zinc blende BP [F-43m] by WC (remark: doubtful: it includes the strain energy of another functional's geometry) → formation energy -0.44 eV/atom; vs measured: formation enthalpy -0.5984 eV/atom (298 K, fluorine combustion calorimetry)
rhombohedral CuAg [R-3m] by PET-OMAD-S (machine-learned potential) → formation energy 0.12 eV/atom
(100)-oriented ferroelectric orthorhombic ZrO2 surface, 13.1 Å film by r2SCAN+rVV10 (remark: doubtful: the cells may differ in a second way, such as a distortion that only some of them made, so their differences needn't come from the stated change) → calculated band gap 4.02 eV; vs measured: bulk ZrO2 (phase not stated): band gap 5.7 eV (approximate)
CaMgS2 [R-3m], (10-10) surface, 6.7 Å film by r2SCAN → ionization energy 5.29 eV
orthorhombic MnNbC [Pnc2], substitutional phosphorus on the carbon site (next to 2 Mn and 4 Nb), 1 in 8 by r2SCAN → density of states within about 0.4 eV of the Fermi level 0.494 states/eV per atom, spin polarisation near the Fermi level 7.28 %, net spin moment of the cell 17.76 μB, largest spin moment on one atom 2.708 μB
monoclinic MnCdSe2 [Cm], substitutional sulfur on the selenium site (next to 3 Cd and 1 Mn), 1 in 16 by PBEsol → net spin moment of the cell 0.000 μB, largest spin moment on one atom 4.018 μB
(0001)-oriented trigonal LuF3 surface [P-3c1], 6.8 Å film by optB88-vdW → electron affinity 2.32 eV
tetragonal ordered Al0.25Ga0.75As [P-4m2] by PBEsol → calculated band gap 0.96 eV; vs measured: Al0.25Ga0.75As (alloy, F-43m): band gap 1.81 eV (film, 300 K, direct, reflectivity)
hexagonal AgYO2 [P63/mmc], under +1.2% of biaxial strain in the (0001) plane (on the ordered crystal's own axes) by PBE → lattice constant a 3.574 Å, lattice constant c 12.37 Å
osbornite (TiN), (110) slab, 5.9 Å film by PBEsol → work function 3.35 eV; vs measured: TiN (Fm-3m): work function 3.74 eV
GaAlNP [Pm] by PBEsol → lattice constant a 5.813 Å, lattice constant b 3.474 Å, lattice constant c 6.034 Å
zinc blende GaP [F-43m], substitutional selenium on the phosphorus site, 1 in 16 by PBEsol → lattice constant a 5.462 Å, mean distance from the doped site to its 4 nearest neighbours 2.522 Å, change in volume per atom 1.125 %
triclinic Al4Li9 [P-1] by LDA (remark: doubtful: it includes the strain energy of another functional's geometry) → formation energy -0.17 eV/atom
MgZn3O4 [Pm], neutral O vacancy (site 1 of 4), 32-atom cell by PBE → calculated widest gap near the Fermi level 2.197 eV, calculated gap between filled and empty levels 2.197 eV; vs measured: MgZn3O4 (alloy, P63mc): band gap 3.83 eV (film, optical absorption)
Ge3Si [P3m1], As substituting for Si (site 2 of 2), 1 in 8 by PBEsol → lattice constant a 3.979 Å, lattice constant c 13.03 Å, mean distance from the doped site to its 4 nearest neighbours 2.510 Å, change in volume per atom 0.719 %
(100)-oriented orthorhombic ordered NiGe0.5Si0.5 surface [Pmn21], 5.1 Å film by PBEsol → work function 4.64 eV
monoclinic Al3Ga2InP6 [Cm], substitutional zinc on the gallium site (site 2 of 2), 1 in 6 by PBEsol → lattice constant a 14.51 Å, lattice constant b 3.883 Å, lattice constant c 9.302 Å, mean distance from the doped site to its 4 nearest neighbours 2.348 Å, change in volume per atom -0.289 %
(010)-oriented C54-TiSi2 surface, 10.2 Å film by PBE → density of states within about 0.2 eV of the Fermi level 0.555 states/eV per atom
orthorhombic ordered Sn0.75Ge0.25O2 [Pmmm] by r2SCAN (remark: doubtful) → calculated widest gap near the Fermi level 1.539 eV, calculated gap between filled and empty levels 1.539 eV
(11-20)-oriented monoclinic ordered Ga0.4Al0.6As surface [Cm], 6.0 Å film by r2SCAN → surface energy 0.85 J/m2
zinc blende CdTe by vdW-DF-cx → volume 34.8 Å³/atom; vs measured: volume 34.01 Å³/atom (diffraction)
orthorhombic ordered W0.75Mo0.25Ge0.25Si1.75 [Amm2], substitutional hafnium on the tungsten site (next to 10 Si), 1 in 6 by PBEsol (remark: doubtful: it includes the strain energy of another functional's geometry) → substitution energy -0.14 eV
CuPt-ordered GaP0.5As0.5 by HSE06@PBE → calculated smallest direct gap 1.488 eV; vs measured: GaP0.5As0.5 (alloy, F-43m): smallest direct gap 2.04 eV (polycrystal, 1e+17 carriers per cm³, 300 K, electroreflectance)
(11-20)-oriented hexagonal In2SrP2 surface [P63/mmc], 8.3 Å film by PET-MAD-S 1.6+D3(BJ) (machine-learned potential) → surface energy 0.93 J/m2